Calculated properties

We ran PBEsol on rhombohedral PbGeSSe (#160) and found that its average volume per atom is 23.6 Å³ per atom.
We ran PBE on tetragonal NbPbSr$_{2}$O$_{6}$ (#87) and found that its average volume per atom is 14.9 Å³ per atom.
When rhombohedral Ge$_{2}$SSe (#166) is calculated with LDA, the average volume per atom is 19.9 Å³ per atom.
We ran PBEsol on tetragonal Mn$_{2}$BaSb$_{2}$ (#139) and found that its average volume per atom is 25.3 Å³ per atom.
We ran PET-OMat-S (machine-learned potential) on orthorhombic Li$_{2}$ClBr (#38) and found that its average volume per atom is 20.7 Å³ per atom.
When orthorhombic NbTa (#65) is calculated with PET-OMat-S (machine-learned potential), the average volume per atom is 18.3 Å³ per atom.
We ran WC on hexagonal AgAu (#187) and found that its average volume per atom is 17.2 Å³ per atom.
As measured, unstrained LaGaO3 (R-3c) has a volume of 11.91 Å³/atom (diffraction). We ran PBE on rhombohedral perovskite lanthanum gallium oxide (uniaxial strain ε = +1.5% along [0001]) and found that its average volume per atom is 12.3 Å³ per atom.
Experimentally, GeO2 (P3121) has a volume of 13.54 Å³/atom (298 K, diffraction). We ran PBE on α-quartz GeO2 (P3121) and found that its average volume per atom is 14.0 Å³ per atom.
In experiments on unstrained CdTe (F-43m), the volume is 34.01 Å³/atom (diffraction). When wurtzite cadmium(II) telluride (#186) (-2% (11$\bar{2}$0) biaxial strain) is calculated with bond-order (force field), the average volume per atom is 33.3 Å³ per atom.
In the lab, unstrained Zn2Zr (Fd-3m) shows a volume of 16.86 Å³/atom (diffraction). When C15 Zn$_{2}$Zr (#227) (uniaxial strain ε = -2% along [001]) is calculated with PET-OMat-S (machine-learned potential), the average volume per atom is 16.8 Å³ per atom.
When monoclinic NiPd$_{2}$PtSi$_{4}$ (#6) (uniaxial strain ε = +1% along [010]) is calculated with PET-OMAD-S (machine-learned potential), the average volume per atom is 14.0 Å³ per atom.
When monoclinic In$_{3}$AlN$_{4}$ (#8) is calculated with PET-MAD-S 1.6 (machine-learned potential), the average volume per atom is 14.1 Å³ per atom.
When Ni2AuCuSn4 (P2/m) is calculated with PBEsol, the average volume per atom is 18.4 Å³ per atom.
We ran PBE on cubic Cr$_{4}$AlCuS$_{8}$ (#216) (pressure: 4 GPa) and found that its average volume per atom is 17.0 Å³ per atom.
We ran PBE on tetragonal Ru$_{2}$YP$_{2}$ (#139) (uniaxial strain ε = +2% along [001]) and found that its average volume per atom is 15.9 Å³ per atom.
When tetragonal Ru$_{2}$LaSi$_{2}$ (#139) is calculated with SevenNet-0 (machine-learned potential), the average volume per atom is 18.0 Å³ per atom.
When tetragonal LiNaClI (#123) is calculated with PET-MAD-S 1.6 (machine-learned potential), the average volume per atom is 25.1 Å³ per atom.
As measured, SrFCl (P4/nmm) has a volume of 19.74 Å³/atom (diffraction). We ran PET-OMAD-S (machine-learned potential) on matlockite-type SrFCl (P4/nmm) and found that its average volume per atom is 19.2 Å³ per atom.
When tetragonal Fe$_{4}$YTmGe$_{4}$ (#123) is calculated with PBE, the average volume per atom is 16.0 Å³ per atom.
When BAlAsBi (P3m1) is calculated with SevenNet-l3i5 (machine-learned potential), the average volume per atom is 22.7 Å³ per atom.
Experimentally, unstrained TiO2 (Pbca) has a volume of 10.72 Å³/atom (diffraction). We ran rigid-ion Morse (force field) on brookite TiO2 (Pbca) (-1.5% biaxial strain in the (001) plane) and found that its average volume per atom is 10.6 Å³ per atom.
Experimentally, GaN (P63mc) has a volume of 11.52 Å³/atom (diffraction). When GaN (gallium(III) nitride) is calculated with PBE, the average volume per atom is 11.8 Å³ per atom.
When monoclinic WGeSi (#8) (+1% (001) biaxial strain) is calculated with PBE, the average volume per atom is 14.8 Å³ per atom.
We ran SevenNet-l3i5 (machine-learned potential) on zinc blende aluminium phosphide and found that its average volume per atom is 20.8 Å³ per atom.
We ran PET-MAD-S 1.6 (machine-learned potential) on Ge4Si3 (R3m) (-1.2% biaxial strain in the (0001) plane) and found that its average volume per atom is 21.2 Å³ per atom.
When Ge2Si4C (Cm) is calculated with LDA, the average volume per atom is 17.1 Å³ per atom.
When monoclinic NbAlSr$_{4}$O$_{8}$ (#12) is calculated with r2SCAN, the average volume per atom is 13.7 Å³ per atom.
When PtNi3Si4 (Pm) (+0.75% biaxial strain in the (001) plane) is calculated with SevenNet-l3i5 (machine-learned potential), the average volume per atom is 13.0 Å³ per atom.
We ran PBE on orthorhombic AlHfB$_{4}$ (#47) and found that its average volume per atom is 9.3 Å³ per atom.
When monoclinic Cd$_{4}$SSe$_{2}$Te (#6) is calculated with Stillinger-Weber (force field), the average volume per atom is 28.4 Å³ per atom.
We ran PBE on orthorhombic NiCeSi$_{2}$ (#63) (-3% (001) biaxial strain) and found that its average volume per atom is 16.4 Å³ per atom.